Simulation summary

According to DFT-PBEsol, K2MnF4 [I4/mmm] (-1.5% uniaxial strain along [110]) has an average volume per atom of 16 Å^3/atom.
At the DFT-r2SCAN level, Pb₃S₂Se [I4/mmm] (uniaxial strain ε = +1% along [001]) shows an average volume per atom of 28 Å^3/atom.
According to DFT (LDA), Mo₂N (dimolybdenum nitride) [R-3m] has an average volume per atom of 12 Å^3/atom. Measurements on Mo2N (I41/amd) find a volume of 11.76 Å³/atom (diffraction).
At the DFT-PBE level, Tb₂Fe₁₄Ga₃C₂ [C2/m] shows an average volume per atom of 13 Å^3/atom.
At the PET-OMat-S (machine-learned potential) level, ordered In₀.₂₅Al₀.₇₅N [P-6m2] shows an average volume per atom of 12 Å^3/atom.
According to PET-OMAD-S (machine-learned potential), ordered PtGe₀.₅Si₀.₅ [Pmma] (under biaxial strain of +2% in the (001) plane) has an average volume per atom of 15 Å^3/atom.
At the GFN1-xTB (tight binding) level, In4GaP2As3 [R3m] (-0.5% biaxial strain in the (11-20) plane) shows an average volume per atom of 26 Å^3/atom.
At the SevenNet-0 (machine-learned potential) level, CuAsC2O6 [R-3] shows an average volume per atom of 10 Å^3/atom.